SrCuIn3 in #107 was studied in DFT-HSE06 (remark: without LO-TO splitting), where its highest zone-center phonon equals 178 cm⁻¹. Within r²SCAN+D3(BJ), BiAsS3 in #160 is found to have an electron effective mass of 0.33 electron masses. Within MACE-MPA-0 (machine-learned potential), BaPdF5 in Immm is found to have a volume of 19.8 Å³ per atom. Within SevenNet-0 (machine-learned potential), Li2YScS4 in #10 is found to have a volume of 19.3 Å³ per atom. Nb3Ru4In in R-3m (-0.75% biaxial strain in the (0001) plane) was studied in MACE-MPA-0 (machine-learned potential), where its energy relative to the unstrained cell equals 1.822 meV/atom and its mean in-plane stress, positive in tension equals -2.434 GPa. Cu5Co7 in #156 was studied in DFT-r2SCAN, where its volume equals 11.1 Å³ per atom. Ta5Nb3N6 in #12 was studied in DFT-r2SCAN, where its bulk modulus equals 319 GPa. Within CHGNet 0.3.0 (machine-learned potential), a free-standing 2D crystal of zirconium silicon telluride (ZrSiTe) is found to have a lowest optical phonon at the zone centre (negative if imaginary) of 41.27 cm⁻¹. Within DFT-PBEsol, Au2Al3Zn in #224 is found to have a formation energy of -0.36 eV per atom. delafossite LaCuO2 in #166 (biaxial ε∥ = -1.5%, (11-20) plane) was studied in MS1, where its computed smallest direct gap equals 2.831 eV. Within PBEsol+D3(BJ), germanium disulphide (GeS2) in #122 (remark: doubtful: it relaxed to a cell whose proportions differ from the given one's by over 8%) is found to have a hole mass (harmonic mean over directions) of 0.490 m_e. C6H5N3OS in #4 (at p = 4 GPa) was studied in PET-MAD-S 1.6+D3(BJ) (machine-learned potential), where its lowest optical phonon at the zone centre (negative if imaginary) equals 42.29 cm⁻¹. Within AM05, ScMnGe in #189 is found to have a volume of 15.8 Å³ per atom. Within DFT-r2SCAN, TaNb3AsP3 in Cm (at 5 GPa) is found to have a lattice constant a of 11.86 Å, a lattice constant b of 3.330 Å, a lattice constant c of 6.707 Å, a density of 8.198 g/cm³, a mean distance to the nearest neighbour of 2.524 Å and a shortest distance from As to its first shell of neighbours of 2.581 Å. Gd2Ni7AlP3 in I-4m2 was studied in PBE+U, where its largest spin moment on one atom equals 6.880 μB. V2Mn3Au in P63/mmc (on the lattice of Nb2Mn3Au) was studied in DFT-PBEsol, where its density of states within about 0.4 eV of the Fermi level equals 1.325 states/eV per atom, its shear modulus (Hill average) equals 67.15 GPa, its Young's modulus (Hill average) equals 176.1 GPa, its elastic constant C11 equals 244.8 GPa, its elastic constant C12 equals 92.90 GPa and its elastic constant C13 equals 116.3 GPa. Within PET-OMat-S (machine-learned potential), Sc4Sb3Se in #25 is found to have a formation energy of -1.08 eV per atom. Within DFT-HSE06, AlGaSnBi2 in #129 (remark: doubtful: it includes the strain energy of another functional's geometry) is found to have a formation energy of 0.19 eV per atom. Within MACE-MPA-0+D3(BJ) (machine-learned potential), orthorhombic barium silicide (biaxial ε∥ = +3.6%, (100) plane) is found to have an energy relative to the unstrained cell of 15.47 meV/atom and a mean in-plane stress, positive in tension of 2.302 GPa. Within DFT-r2SCAN, Fe9Al2Si in P-3m1 is found to have a formation energy of -0.19 eV per atom. Within DFT-HSE06, Ag2CuInS4 in #39 is found to have a computed band gap of 0.00 eV. Within DFT-HSE06, Sn3Si3N8 in #5 (uniaxial [001] strain of +0.5%) is found to have a longest distance from Si to its first shell of neighbours of 1.801 Å and a mean transverse strain of -0.188 %. Experimentally, unstrained TiGe2 (Fddd) has a volume of 15.97 Å³/atom (diffraction). C54 TiGe2 in Fddd (+1% uniaxial strain along [100]) was studied in HISS+SOC, where its volume equals 15.6 Å³ per atom. Within DFT-PBEsol, Au4In3Sb3 in P3m1 (+1% biaxial strain in the (0001) plane) is found to have a volume of 23.8 Å³ per atom. Within BEEF-vdW, KLaBr4 in #123 is found to have an elastic constant C33 of 34.08 GPa, an elastic constant C44 of 5.13 GPa, a Poisson's ratio (Hill average) of 0.316, a longitudinal speed of sound in a polycrystal of 3.068 km/s, a transverse speed of sound in a polycrystal of 1.592 km/s and an elastic Debye temperature of 160.8 K. CsNa2TaSe3O in Cm (at 3 GPa) was studied in evGW0@r²SCAN, where its computed smallest direct gap equals 4.835 eV. Within PET-OMat-S (machine-learned potential), DyPd5Ge2 in Immm is found to have a shear modulus (Hill average) of 42.47 GPa, a Young's modulus (Hill average) of 115.1 GPa, a Poisson's ratio (Hill average) of 0.355, a longitudinal speed of sound in a polycrystal of 4.344 km/s, a transverse speed of sound in a polycrystal of 2.059 km/s and an elastic Debye temperature of 266.1 K. Pb5S3Se2 in Immm was studied in DFT-PBEsol, where its shear modulus (Hill average) equals 31.69 GPa, its Young's modulus (Hill average) equals 80.28 GPa, its Poisson's ratio (Hill average) equals 0.267, its longitudinal speed of sound in a polycrystal equals 3.529 km/s and its transverse speed of sound in a polycrystal equals 1.990 km/s. In experiments on Sr2FeTaO6 (P21/c), the volume is 12.57 Å³/atom (diffraction). Within AM05, Sr2FeTaO6 in #225 is found to have a volume of 12.6 Å³ per atom. Within DFT (LDA), FeIr2Ga3 in #123 is found to have a density of states within about 0.2 eV of the Fermi level of 0.418 states/eV per atom. POF in #4 was studied in DFT (LDA), where its computed smallest direct gap equals 4.013 eV. Co3Ni3GeSi5 in Pmm2 (-1% biaxial strain in the (001) plane) was studied in DFT-r2SCAN, where its density of states within about 0.4 eV of the Fermi level equals 0.283 states/eV per atom, its spin polarisation near the Fermi level equals -27.42 % and its largest spin moment on one atom equals 0.664 μB.